La4O19Re6 [I23] was studied in r2SCAN+rVV10, where its magnetic moment per atom equals 0.0 μB/atom.
Within r2SCAN, Na4LiInO4 [Pmmn] is found to have a magnetic moment per atom of 0.0 μB/atom.
CdI2-type CoO2 was studied in r2SCAN+U, where its magnetic moment per atom equals 0.0 μB/atom.
Within PBEsol, a (11-24) slab of Ni2Sn [P63/mmc] (non-spin-polarized) is found to have a surface energy σ of 1.4 J m-2.
Within r2SCAN, a (11-20) slab of Al3Ir8Li3Sn5Ta8 [R3m] is found to have a work function φ of 4.2 eV.
Within r2SCAN, Rb3S12Sc8 [P2/m] is found to have an atomic volume of 23 Å3/atom.
Within r2SCAN, Al2Fe2Ge [C2/m] is found to have a largest local moment of 2.09 Bohr magnetons, a magnetic polarization J of 0.00 T, an abs(P(EF)) of 0.00 % and an E(lowest non-FM order) − E(FM) of -44 meV per magnetic atom.
Within r2SCAN, B2F2O3Sr [P21/c] is found to have a ρ of 4.10 g/cc and a cohesive energy of the solid of 6.25 eV per atom.
Within r2SCAN, Co3GaSn2Ta3 [Imm2] is found to have an atomic volume of 17 Å3/atom.
Within r2SCAN+rVV10, a (001) slab of Ba2F13KLiN3Th4 [Cmmm] is found to have a semilocal ionisation potential IP = E_vac − EV of 1.87 eV and an electron affinity Eea calculated with a semilocal XC functional of -1.80 eV.
Al3O6V [C2/c] was studied in r2SCAN+U (on a learned potential's structures, which DFT didn't relax again where its forces were small, with any size correction from that potential's own relaxations), where its interstitial H migration barrier along the lowest-energy path equals 1.17 eV.
Ge47SiTi47V [Pm] was studied in r2SCAN, where its formation energy equals -0.6 eV per atom.
A hydrogen interstitial defect in SSe4 [C2] was studied in r2SCAN+rVV10, against HSE06's band edges (remark: relaxed again to a volume 9% smaller than its try's), where its donor ionization energy ΔED from the conduction band edge equals 1.36 eV, its acceptor ionization energy ΔEA from the valence band edge equals 0.77 eV, its deepest defect level measured from the nearest band edge equals 0.77 eV and its E_f(H_i⁺, EF = E_VBM) equals 0.89 eV.
Within r2SCAN+rVV10, Cs2F6GaIn [R-3m] is found to have a ρ of 4.67 g/cc, an E_compound − E_competing phases of 78 meV atom⁻¹ and a cohesive energy of the solid of 4.05 eV per atom.
ordered Hg0.8Cd0.2S [P3m1] was studied in HSE06, where its calculated lowest direct bandgap equals 0.66 eV and its calculated Eg (with SOC) equals 0.63 eV.
BiMgSbO6 [P321] was studied in G₀W₀@r2SCAN, where its calculated G₀W₀ quasiparticle band gap equals 2.15 eV.
As2O5Si [Cmc21] was studied in r2SCAN, where its formation energy equals -1.9 eV per atom.
Within derived from r2SCAN, and from the RPA on the lowest face (on RPBE's orbitals, with r2SCAN's relaxation), HfZn [Pm-3m] is found to have a Rice–Thomson ratio μb/γ (b = atomic spacing, γ = RPA surface energy) of 6.9.
β-InSe [P63/mmc] (start: HSE06, carriers: holes) was studied in G₀W₀@HSE06, where its G0W0 hole effective mass along the lightest direction equals 0.12 m_0, its G₀W₀ quasiparticle hole mass in the direction of largest mass equals 1.44 m_0, its assured DOS mass md* for holes from G₀W₀ equals 0.60 m_0, its p-type Fermi surface complexity factor Nv*K* from G0W0 equals 2.6 and its assured hole complexity factor (G0W0) equals 2.6.
Within r2SCAN, a (621) slab of Nb3Ru [P4/mmm] is found to have a surface energy σ of 2.7 J m-2.
Within r2SCAN, orthorhombic PtSi [Pnma] is found to have a ρ of 12.29 g/cc, an E_compound − E_competing phases of -33 meV atom⁻¹, a cohesive energy of the solid of 5.85 eV per atom and a density of states at the Fermi level of 0.22 per eV per atom. Measurements on it find a density of 12.394 g/cm³ (MnP type, X-ray density).
A neutral zirconium vacancy defect in ordered Hf0.25Zr0.75O2 [I-42m] was studied in r2SCAN, where its total magnetic moment change ΔM upon vacancy formation equals 0.00 Bohr magnetons.
Li2MgSe2SiTe2 [Pmn21] was studied in HSE06, where its calculated band gap equals 2.1 eV.
BaRu8Ta10 [P4/mmm] was studied in r2SCAN, where its ρ equals 12.90 g/cc, its cohesive energy of the solid equals 7.16 eV per atom and its density of states at the Fermi level equals 0.489 per eV per atom.
GeMgO3 ilmenite was studied in HSE06, where its calculated band gap equals 6.0 eV. In the lab, GeMgO3 (Pbca) shows an optical gap of 5.68 eV (polycrystal, 295 K, diffuse reflectance).
Cu10Li12Te11 [P1] was studied in an optimally tuned hybrid (PBE-based, with a spin-orbit correction), where its min. direct gap minus Eg (optimally tuned hybrid DFT) equals 0.31 eV.
Cd2NTi2 [P-3m1] was studied in r2SCAN, where its ρ equals 7.18 g/cc, its E_compound − E_competing phases equals -24 meV atom⁻¹, its cohesive energy of the solid equals 4.17 eV per atom and its density of states at the Fermi level equals 0.44 per eV per atom.
Within r2SCAN, the (07-72) surface of Ti6Ru7Be [R-3] is found to have a work function φ of 3.9 eV.
Within r2SCAN, Au7Ba2Pb12 [P-3] is found to have a formation energy of -0.3 eV per atom.
HfMoTaTl [I4/mmm] was studied in PBEsol, where its ρ equals 13.46 g/cc, its E_compound − E_competing phases equals 86 meV atom⁻¹ and its density of states at the Fermi level equals 0.86 per eV per atom.
Within r2SCAN, Be2Ni4SiZn2 [I4mm] (remark: the magnetic order is undecided) is found to have a largest local moment of 0.17 Bohr magnetons, a magnetic polarization J of 0.00 T, an abs(P(EF)) of 0.00 % and an E(lowest non-FM order) − E(FM) of 0.0 meV per magnetic atom.
A (111) slab of GaSb3Zr2 [P-4m2] was studied in r2SCAN, where its surface energy σ equals 1.1 J m-2.